SbPS₄ (antimony thiophosphate) [C222₁, no. 20], bismuth incorporated on the antimony sublattice, 1 in 8 by DFT (r2SCAN) -> a-axis lattice constant 6.910 angstrom, cell length b 9.288 angstrom, c lattice constant 9.949 angstrom, average distance from the dopant site to its 4 nearest neighbors 2.721 angstrom, change in average atomic volume 0.248 %
RuY₃O₇ [C222₁, no. 20], cobalt incorporated on the ruthenium sublattice, 1 in 4 by DFT (r2SCAN) (remark: not the ground state) -> a-axis lattice constant 7.399 angstrom, cell length b 10.38 angstrom, c lattice constant 7.331 angstrom, average distance from the dopant site to its 6 nearest neighbors 1.871 angstrom, change in average atomic volume -0.983 %
Hg₂CdS₃ [C2, no. 5] by r²SCAN+D3(BJ) -> a-axis lattice constant 6.938 angstrom, cell length b 4.221 angstrom, c lattice constant 9.632 angstrom
SrRh2B2 [Fddd] by DFT (r2SCAN) -> a-axis lattice constant 6.033 angstrom, cell length b 9.396 angstrom, c lattice constant 10.64 angstrom, ρ_calc 6.939 g cm⁻³, nearest-neighbor distance averaged over all atoms 2.297 angstrom, minimum interatomic distance 2.104 angstrom [observed: a = 5.989, b = 9.399, c = 10.672 Å (diffraction, on the paper's own axes)]
CuYOSe [P4/nmm, no. 129], palladium incorporated on the copper sublattice, 1 in 8 by DFT (r2SCAN) -> a-axis lattice constant 3.876 angstrom, c lattice constant 8.774 angstrom, average distance from the dopant site to its 8 nearest neighbors 2.670 angstrom, change in average atomic volume 0.639 %
Ga₂Pt₉Fe [P4/mmm, no. 123], indium incorporated on the gallium sublattice, 1 in 8 by DFT (r2SCAN) (remark: not the ground state) -> a-axis lattice constant 3.911 angstrom, c lattice constant 11.74 angstrom, average distance from the dopant site to its 12 nearest neighbors 2.820 angstrom, change in average atomic volume 0.710 %
zinc blende iron mononitride [F-43m, no. 216] by DFT (r2SCAN) -> a-axis lattice constant 4.208 angstrom, ρ_calc 6.227 g cm⁻³, nearest-neighbor distance averaged over all atoms 1.822 angstrom, average bond length from Fe to its 4 closest atoms 1.822 angstrom [observed: a = 4.33 Å (γ″, zincblende)]
AuKTe₂ [P4/mbm, no. 127] by hybrid DFT (HSE06) -> a-axis lattice constant 8.350 angstrom, c lattice constant 3.993 angstrom, ρ_calc 5.861 g cm⁻³, nearest-neighbor distance averaged over all atoms 2.935 angstrom, minimum interatomic distance 2.661 angstrom
Cu₅LaBa₂S₆ [C2/m, no. 12] by DFT-PBEsol -> a-axis lattice constant 13.55 angstrom, cell length b 4.036 angstrom, c lattice constant 10.18 angstrom
Tl₂HSI [P4mm, no. 99], arsenic incorporated on the sulfur sublattice, 1 in 6 by DFT (r2SCAN) -> a-axis lattice constant 5.919 angstrom, c lattice constant 4.249 angstrom, average nearest-neighbor distance at the doped site 1.529 angstrom, change in average atomic volume -0.338 %
AlCo₂Si₂ [P-3m1, no. 164], gallium incorporated on the silicon sublattice, 1 in 18 by DFT (r2SCAN) -> a-axis lattice constant 3.899 angstrom, c lattice constant 4.597 angstrom, average distance from the dopant site to its 11 nearest neighbors 2.583 angstrom, change in average atomic volume 0.607 %
SrN (strontium mononitride) [C2/m, no. 12], oxygen incorporated on the nitrogen sublattice (6-fold site), 1 in 16 by DFT (r2SCAN) -> a-axis lattice constant 13.43 angstrom, cell length b 3.750 angstrom, c lattice constant 6.703 angstrom, average distance from the dopant site to its 6 nearest neighbors 2.601 angstrom, change in average atomic volume -1.959 %